formula; symmetry; functional; remark; result; measured
AgI; Cmme; PBEsol+D3(BJ)-ATM; "doubtful: it relaxed to a cell whose proportions differ from the given one's by over 8%; without LO-TO splitting"; highest phonon wavenumber at q = 0 (without LO–TO splitting) 222 cm^-1; AgI (P63mc): highest zone-centre phonon 112 cm⁻¹ (nanostructure, Raman scattering)
ZnPtLa; No. 187; PET-OMAD-S (machine-learned potential); doubtful: it relaxed to a cell whose proportions differ from the given one's by over 8%; average volume per atom 21 A^3/atom; -